Computed values

LDA+U predicts that nickel replacing vanadium (4-fold site) in beta-vanadia (on 1 of 8 sublattice sites) (remark: doubtful) has a calculated largest eigenvalue gap in the neighborhood of the Fermi level of 0.433 eV. In the lab, undoped V2O5 (orthorhombic layered (Pmmn)) shows an optical gap of 2.38 eV (optical reflectance).
r2SCAN+rVV10 gives Bi substituting for Se (site 6 of 7) in W3MoSSe7 [Pm] (1 in 14) (remark: doubtful: the moment doesn't fit the electron count, so bands are partly filled on this k-mesh) a calculated largest eigenvalue gap in the neighborhood of the Fermi level of 0.812 eV and a calculated occupied-unoccupied gap of 0.000 eV.
PBEsol+D3(BJ) gives lead replacing silver (site 3 of 3) in Ag$_{3}$Cu$_{3}$P$_{2}$S$_{8}$ [P1, no. 1] (on 1 of 6 sublattice sites) a calculated largest eigenvalue gap in the neighborhood of the Fermi level of 0.471 eV and a calculated occupied-unoccupied gap of 0.050 eV. When undoped Ag1.5Cu1.5PS4 (alloy, Pmn21) is measured, the band gap is 2.37 eV (diffuse reflectance).
hybrid DFT (HSE06) predicts that AlHg$_{2}$LiSe$_{4}$ [I$\bar{4}$, no. 82] has a calculated largest eigenvalue gap in the neighborhood of the Fermi level of 1.933 eV and a calculated occupied-unoccupied gap of 1.933 eV.
HSE12s gives gallium replacing tantalum in B-tantalum(V) oxide (with 8.33% gallium) a calculated largest eigenvalue gap in the neighborhood of the Fermi level of 2.697 eV, a calculated occupied-unoccupied gap of 2.697 eV, a net spin magnetic moment per cell of 2 μ_B and a maximum atom-resolved spin moment of 0.755 μ_B. Experimentally, undoped Ta2O5 (phase not stated) has a band gap of 4.0 eV (approximate).
hybrid DFT (HSE06) gives As$_{2}$Ga$_{6}$InP$_{5}$ [R3m, no. 160] a calculated largest eigenvalue gap in the neighborhood of the Fermi level of 1.268 eV and a calculated occupied-unoccupied gap of 1.268 eV.
DFT (LDA) predicts that a nanosheet of Cl$_{6}$Cu$_{2}$Sn has a calculated largest eigenvalue gap in the neighborhood of the Fermi level of 2.941 eV and a calculated occupied-unoccupied gap of 0.717 eV.
vdW-DF2 predicts that antimony replacing lead in CaPb$_{4}$S$_{5}$ [I4/m, no. 87] (on 1 of 12 sublattice sites) has a calculated largest eigenvalue gap in the neighborhood of the Fermi level of 1.251 eV and a calculated occupied-unoccupied gap of 0.000 eV.
hybrid DFT (HSE06) predicts that LaLiPtSn [F$\bar{4}$3m, no. 216] has a calculated largest eigenvalue gap in the neighborhood of the Fermi level of 0.910 eV and a calculated occupied-unoccupied gap of 0.910 eV.
hybrid DFT (HSE06) gives fluorine replacing oxygen (next to 2 Pt and 1 Ti) in O$_{4}$PtTi [I4$_{1}$md, no. 109] (on 1 of 24 sublattice sites) a calculated largest eigenvalue gap in the neighborhood of the Fermi level of 1.887 eV and a calculated occupied-unoccupied gap of 0.000 eV.
SCAN0 gives a neutral O vacancy (next to 1 Al and 3 Ga) in Mg2Ga3AlO8 [R3m] (28-atom cell) a calculated largest eigenvalue gap in the neighborhood of the Fermi level of 3.079 eV and a calculated occupied-unoccupied gap of 3.079 eV.
DD-RSH-CAM gives sodium replacing silicon in zircon-type ZrSiO$_{4}$ (on 1 of 6 sublattice sites) (remark: doubtful) a calculated largest eigenvalue gap in the neighborhood of the Fermi level of 2.822 eV. Experimentally, undoped ZrSiO4 (body-centred tetragonal, I41/amd) has a band gap of 6.5 eV (approximate).
HSEsol+SOC gives a neutral S vacancy in Pd2 S1 Se1 Te2 [No. 4] (24-atom cell) a calculated largest eigenvalue gap in the neighborhood of the Fermi level of 0.478 eV and a calculated occupied-unoccupied gap of 0.478 eV.
TM gives a neutral aluminum antisite on the indium site in Al$_{5}$As$_{4}$InP$_{2}$ [P3m1, no. 156] (48-atom simulation cell) a calculated largest eigenvalue gap in the neighborhood of the Fermi level of 0.940 eV and a calculated occupied-unoccupied gap of 0.940 eV.
DFT (PBEsol) gives silicon replacing oxygen (site 4 of 4) in monoclinic lanthanum tantalate (on 1 of 16 sublattice sites) a calculated largest eigenvalue gap in the neighborhood of the Fermi level of 2.292 eV and a calculated occupied-unoccupied gap of 0.886 eV.
DD-RSH-CAM gives GaIn$_{5}$P$_{5}$Sb [Pmm2, no. 25] a calculated largest eigenvalue gap in the neighborhood of the Fermi level of 0.690 eV and a calculated occupied-unoccupied gap of 0.690 eV.